[HSE06 hybrid DFT] Li2InBS4 in I-4, no. 82: lowest ω_opt(Γ) (< 0 if imaginary) = 116.7 1/cm
[PET-OMat-S (machine-learned potential)] La2Pd2Sn in Immm: lowest ω_opt(Γ) (< 0 if imaginary) = 69.68 1/cm
[CAM-B3LYP] La2AlInO6 in R-3: theoretical VBM–CBM gap = 9.15 eV
[DFT-LDA] VWP2 in Pmc21, no. 26: density of electronic states g(E) within roughly 0.2 eV on either side of the Fermi level = 0.577 states/eV per atom
[HSE06 hybrid DFT] Ti3W3Al2C4 in P-3m1, no. 164: theoretical VBM–CBM gap = 0.00 eV
[vdW-DF-C09] ordered Na3AlAs1.5P0.5 in Cm, no. 8: average volume per atom = 23.3 Å^3/atom
[DFT (PBEsol)] C40 VSi2 in P6222, no. 180, shear strain of +0.75% between the [11-20] and [1-100] directions: density of electronic states g(E) within roughly 0.2 eV on either side of the Fermi level = 0.587 states/eV per atom, ΔE vs. the undeformed cell = 0.367 meV atom⁻¹, shear stress = 1.256 GPa
[r2SCAN meta-GGA] ordered CsNa1.5Li0.5Sb0.5As0.5 in Pm, no. 6: reciprocal of the direction-averaged inverse hole effective mass = 0.857 m_e
[r2SCAN meta-GGA] ordered HgSe0.2Te0.8 in R3m, no. 160: formation energy = -0.20 eV per atom
[r2SCAN meta-GGA] RuCuZn2 in Fm-3m, no. 225: electron-phonon coupling strength λ = 0.128, average distance an electron travels between collisions at room temperature = 23.16 nm
[DFT (PBEsol)] Na3LiH4S4 in P1 (remark: doubtful): reciprocal of the direction-averaged inverse hole effective mass = 1.636 m_e
[DFT (PBEsol)] Sr4GeS5 in I4, no. 79, pressure: 2 GPa: average volume per atom = 24.7 Å^3/atom
[DFT-LDA] wurtzite InAs (remark: without LO-TO splitting): highest-frequency Γ mode without LO–TO splitting = 217 1/cm [measured: InAs (P63mc): highest zone-centre phonon 217.2 cm⁻¹ (nanostructure, 78 K, Raman scattering)]
[DFT (PBEsol)] Z-phase TaCrN: density of electronic states g(E) within roughly 0.2 eV on either side of the Fermi level = 0.343 states/eV per atom
[r2SCAN meta-GGA] ordered Ta0.5Nb0.5WC in P3m1, no. 156: D_calc = 14.01 g/cc, mean NN distance = 2.144 Å, lattice parameter a = 3.090 Å, cell length c = 9.540 Å, mean distance between the tungsten site and the 3 closest atoms = 2.127 Å
[HSE06 hybrid DFT] NaBiHf2O6 in Imm2, no. 44, under uniaxial strain of -2% in the [001] direction: lattice parameter a = 5.808 Å, b lattice parameter = 7.990 Å, cell length c = 5.646 Å, D_calc = 8.682 g/cc, mean NN distance = 2.114 Å, shortest bond length from Bi to its first coordination sphere = 2.308 Å
[rev-vdW-DF2] Pd2Ni4Zn5Cd in I4/mmm (remark: doubtful: it includes the strain energy of another functional's geometry): formation energy = -0.28 eV per atom
[HLE17] NaTlS in P3m1, no. 156: theoretical VBM–CBM gap = 2.30 eV
[DFT (PBEsol)] marcasite-type CuSe2: density of electronic states g(E) within roughly 0.2 eV on either side of the Fermi level = 0.469 states/eV per atom, direction-averaged Drude plasma frequency = 4.848 eV, direction-averaged ρλ = 12.83 10⁻¹⁶ Ω m² [measured: CuSe2 (phase not stated): plasma energy 5.4 eV (approximate, free-carrier part with interband transitions removed, reflectivity Drude-oscillator fit)]
[PET-OMat-S (machine-learned potential)] WSi5C6 in P3m1, no. 156 (remark: without LO-TO splitting): highest-frequency Γ mode without LO–TO splitting = 877 1/cm
[r2SCAN+rVV10] ordered Ta2Ge0.5Si0.5 in I422, no. 97, lattice fixed to that of Hf4GeSi: theoretical VBM–CBM gap = 0.00 eV
[r2SCAN meta-GGA] RbCdYBrCl5 in P1 (remark: doubtful): reciprocal of the direction-averaged inverse hole effective mass = 6.780 m_e
[r2SCAN-L] Mg3BeSeTe3 in Pmm2, no. 25: average volume per atom = 28.6 Å^3/atom
[HSE06 hybrid DFT] Ca3AgAl3Sn2 in P-62m, no. 189: theoretical VBM–CBM gap = 0.00 eV
[rVV10] GeBi2SeTe3 in R3m, +3.6% biaxial strain in the (11-20) plane: lowest ω_opt(Γ) (< 0 if imaginary) = 19.91 1/cm
[AM05] LaCu4In2 in I4/mmm, no. 139: density of electronic states g(E) within roughly 0.2 eV on either side of the Fermi level = 0.358 states/eV per atom
[DFT (PBEsol)] TiNi2 in Fd-3m, no. 227, under uniaxial strain of +0.8% in the [001] direction: density of electronic states g(E) within roughly 0.2 eV on either side of the Fermi level = 1.328 states/eV per atom, ΔE vs. the undeformed cell = 0.519 meV atom⁻¹, σ_uniaxial (tensile > 0) = 1.702 GPa
[BEEF-vdW] RbCuTe in P63/mmc, no. 194: formation energy = -0.62 eV per atom
[DFT (PBEsol)] Zn4N2BrI in R-3m (remark: without LO-TO splitting): highest-frequency Γ mode without LO–TO splitting = 400 1/cm
[DFT (PBEsol)] ordered Mg0.25Cd0.5Zn0.25O in Pmm2, no. 25: effective mass of electrons = 0.11 m_e
[r2SCAN meta-GGA] TaNbCN in P63mc, no. 186: formation energy = -0.95 eV per atom
[MACE-MPA-0 (machine-learned potential)] Ni2As in Fm-3m, no. 225: average volume per atom = 13.7 Å^3/atom